DFT results

compound	symmetry	method	remark	E_f [eV/atom]	measured
cubic copper aluminate	Fd-3m	optB86b-vdW	-	-2.44	formation enthalpy = -1824 kJ/mol (powder, DSC of the reaction with CO)
1T-chromium ditelluride	P-3m1	B3LYP	-	-0.31	-
tetragonal cadmium diphosphide	-	PBE+D3	-	-0.10	-
orthorhombic lithium gallium sulfide	Pna2_1	r2SCAN+D3	-	-1.21	-
orthorhombic La4FeSb2S10	Pbcm	LDA	-	-1.49	-
monoclinic Pr2Te4O11	C2/c	HSE06, corrected for spin-orbit coupling	-	-1.79	-
orthorhombic CsGeB3O7	Pna2_1	PBEsol	-	-2.29	-
Cs2TeI6	Fm-3m	r2SCAN+D4	-	-0.94	-
orthorhombic lanthanum nickel carbide	Amm2	PBE+D3	-	-0.27	-
cubic mercury chromium selenide	Fd-3m	vdW-DF3-opt2	-	-0.41	-
rhombohedral thorium(IV) nitride	R-3m	PBE0	-	-1.74	formation enthalpy = -309 kcal/mol (298 K)
GdRh	Pm-3m	BLYP	-	-0.90	formation enthalpy = -140 kJ/mol (give or take 0.022, by direct synthesis calorimetry)
orthorhombic Bi2Fe4O9	Pbam	HSE06+D3	D3 may have made this false	-1.59	-
cubic yttrium gallium garnet	Ia-3d	revPBE+D3	-	-2.54	-
Co2FeSi	Fm-3m	HSE06+D3	-	-0.57	formation enthalpy = -154 kJ/mol (powder, 298 K, high-temperature direct synthesis calorimetry)
tetragonal TlCuSe2	I-42d	vdW-DF-cx	-	-0.17	formation enthalpy = -97.2 kJ/mol, or -0.252 eV/atom (298 K, EMF)
antifluorite lithia	-	BEEF-vdW	-	-1.91	formation enthalpy = -598.73 kJ/mol (antifluorite, 298 K)
hexagonal AlTi4N3	P6_3/mmc	PBE	-	-1.47	-
monoclinic antimony(V) oxide	C2/c	PBE0	-	-1.26	formation enthalpy = -1007.5 kJ/mol
trigonal Sr5Nb4O15	P-3c1	r2SCAN	-	-3.21	-
vacancy-ordered double perovskite Cs2TeBr6	Fm-3m	r2SCAN, corrected for spin-orbit coupling	-	-1.24	-
hafnium tin carbide MAX phase	P6_3/mmc	vdW-DF3-opt2	-	-0.82	-
half-Heusler HfNiSn	F-43m	r2SCAN	-	-0.69	-
Ba2InSbSe5	Cmc21	r2SCAN+rVV10, corrected for spin-orbit coupling	-	-1.40	-